Task: estimate the DFT (PBE) result for SSn3Te2 (P-3m1) (remark: doubtful: the k-points may have missed a band edge, or a crossing of bands).
Answer: computed ε(lowest unoccupied) − ε(highest occupied) 0.034 eV

Q: What does DFT (PBE) give for the (100) surface of Ba2TiMnSb4 (I-4m2) (11.1 Å film) (remark: doubtful)?
A: The E_surf is 0.7 J/m².

Task: estimate the DFT (PBEsol) result for a neutral platinum vacancy defect (Vac(Pt)) in NiPtSi2Ti2 (Pmn21) (24-atom cell).
Answer: mean outward NN displacement Δr around the defect -0.066 angstrom and largest displacement magnitude among host-lattice atoms 0.255 angstrom

Q: What does DFT (PBEsol) give for a neutral silicon vacancy defect (Vac(Si)) in C11b Si2W (under -3.6% of biaxial strain in the (001) plane, 27-atom cell, W-rich)?
A: The ΔE_f is 1.3 eV.

Q: What does DFT-LDA give for a (001) film of Br2Ca (about 11 Å thick, with Sn for the outermost Ca)?
A: The electron affinity is 3.6 eV.

Task: estimate the HSE06 hybrid DFT result for a sheet of tetradymite-type Sb2SeTe2 (R-3m) (3 layers).
Answer: computed minimum direct band gap 0.441 eV
In the lab, bulk Sb2SeTe2 (R-3m) shows a band gap of 0.34 eV (296 K, optical transmission).

Task: estimate the DFT (PBE) result for the O4TiV(1 0 0) surface (Cmmm) (12.9 Å film).
Answer: E_vac − E_F 5.6 eV

Task: estimate the PBEsol+D3(BJ) result for Ga3AsSb2 (I-4m2).
Answer: computed band gap E_g 0.0 eV

Task: estimate the r2SCAN meta-GGA result for a neutral native platinum interstitial (Pt(i)) in ordered PtS1.5Te0.5 (P3m1) (24-atom cell).
Answer: density of states within about 0.4 eV of the Fermi energy 0.282 states/eV per atom

Task: estimate the r2SCAN+D3(BJ)-ATM result for the Cu2GeSe3(0 1 0) surface (Cc) (17.9 Å film).
Answer: ionization potential 4.9 eV

Task: estimate the PBE+U result for the CrF2(0 1 0) surface (P21/c) (6.9 Å film).
Answer: ionization potential 5.4 eV

Q: What does DFT (PBEsol) give for the GeMn(0 0 1) surface (P213) (7.0 Å film)?
A: The spin polarization near the Fermi level is 3.25 % and the largest atomic spin magnetic moment is 2.863 μB.